DFT (PBEsol) predicts that orthorhombic LaZn2Pt3 (Cmmm) (ε_[010] = +0.8%, uniaxial) has a lattice constant a of 5.235 Å, a lattice parameter b of 9.431 Å, a lattice parameter c of 4.316 Å, a ρ_calc of 13.33 g/cm3, a nearest-neighbor distance averaged over all atoms of 2.694 Å and a min. Pt–1NN distance of 2.610 Å.

DFT (PBEsol) gives KLaMn2O6 (P4/mmm) (spins ferromagnetic) a lattice constant a of 3.785 Å, a lattice parameter c of 7.628 Å, a ρ_calc of 5.831 g/cm3 and a nearest-neighbor distance averaged over all atoms of 2.037 Å.

DFT (PBE) gives SiO2 (C2) (at 2.5 GPa) a lattice constant a of 7.551 Å, a lattice parameter b of 11.93 Å, a lattice parameter c of 4.893 Å, a ρ_calc of 1.998 g/cm3, a nearest-neighbor distance averaged over all atoms of 1.621 Å and a min. O–1NN distance of 1.605 Å. Experimentally, SiO2 (amorphous) at ambient pressure has a density of 2.27 g/cm³ (300 K).

DFT (PBE) gives trigonal MgS (P3m1) a lattice constant a of 4.034 Å, a lattice parameter c of 26.24 Å, a ρ_calc of 2.024 g/cm3, a nearest-neighbor distance averaged over all atoms of 2.466 Å, a min. S–1NN distance of 2.463 Å and a longest center-to-vertex distance in the S coordination polyhedron of 2.471 Å. Experimentally, MgS (cubic, Fm-3m) has a density of 2.68 g/cm³ (298 K).

DFT (PBEsol) predicts that tetragonal FePt2Ni3 (P4/mmm) ((001) in-plane biaxial strain of -2%) has a lattice constant a of 2.582 Å, a lattice parameter c of 10.86 Å, a ρ_calc of 14.27 g/cm3, a nearest-neighbor distance averaged over all atoms of 2.528 Å, a min. Pt–1NN distance of 2.582 Å and a longest center-to-vertex distance in the Pt coordination polyhedron of 2.635 Å.

DFT (PBE) gives tetragonal Na6PbO5 (I4mm) a lattice constant a of 7.825 Å, a lattice parameter c of 5.635 Å, a ρ_calc of 4.093 g/cm3 and a nearest-neighbor distance averaged over all atoms of 2.270 Å. Experiment gives Na6PbO5 (I4mm) a = 7.707, c = 5.545 Å (diffraction).

DFT (r2SCAN) gives orthorhombic PdSn (Pnma) ((100) in-plane biaxial strain of -2%) a lattice constant a of 6.314 Å, a lattice parameter b of 3.840 Å, a lattice parameter c of 6.346 Å, a ρ_calc of 9.720 g/cm3, a nearest-neighbor distance averaged over all atoms of 2.671 Å and a min. Pd–1NN distance of 2.671 Å. In the lab, PdSn (Pnma) shows a = 6.13, b = 3.87, c = 6.32 Å (diffraction, on the paper's own axes).

DFT (PBE) predicts that trigonal In2GaAlSb4 (P3m1) ((11-20) in-plane biaxial strain of -2.4%) has a lattice constant a of 4.470 Å, a lattice parameter c of 14.60 Å, a ρ_calc of 5.237 g/cm3, a nearest-neighbor distance averaged over all atoms of 2.720 Å, a min. Al–1NN distance of 2.667 Å and a longest center-to-vertex distance in the Al coordination polyhedron of 2.737 Å.

DFT (PBE) gives tetragonal HfZrTi2O8 (I-4) ((001) in-plane biaxial strain of +0.5%) a lattice constant a of 5.009 Å, a lattice parameter c of 10.49 Å, a ρ_calc of 6.226 g/cm3, a nearest-neighbor distance averaged over all atoms of 1.911 Å, a min. Hf–1NN distance of 2.149 Å and a longest center-to-vertex distance in the Hf coordination polyhedron of 2.265 Å.

rev-vdW-DF2 gives trigonal FeI2 (P-3m1) ((0001) in-plane biaxial strain of +1%) a lattice constant a of 3.998 Å, a lattice parameter c of 6.585 Å, a ρ_calc of 5.641 g/cm3, a nearest-neighbor distance averaged over all atoms of 2.811 Å, a min. I–1NN distance of 2.811 Å and a longest center-to-vertex distance in the I coordination polyhedron of 2.811 Å. In experiments on unstrained FeI2 (CdI2 type, P-3m1), a = 4.04, c = 6.75 Å. In experiments on unstrained FeI2 (P-3m1), the density is 5.315 g/cm³.

DFT (PBEsol) predicts that monoclinic Sn3GeSi2N8 (Pm) has a lattice constant a of 8.233 Å, a lattice parameter b of 3.176 Å, a lattice parameter c of 8.263 Å, a ρ_calc of 5.272 g/cm3, a nearest-neighbor distance averaged over all atoms of 1.843 Å and a cell angle beta (conventional cell) of 119.5 deg.

DFT (PBEsol) gives orthorhombic-I HfO2 (Pbca) (-0.8% biaxial strain in the (100) plane) a lattice constant a of 5.169 Å, a lattice parameter b of 5.207 Å, a lattice parameter c of 9.987 Å, a ρ_calc of 10.40 g/cm3, a nearest-neighbor distance averaged over all atoms of 2.072 Å and a min. O–1NN distance of 2.031 Å. Experiment gives HfO2 (Pbca) a = 5.06, b = 10.017, c = 5.228 Å (diffraction, on the paper's own axes). Experiment gives unstrained HfO2 (phase not stated) a density of 10 g/cm³.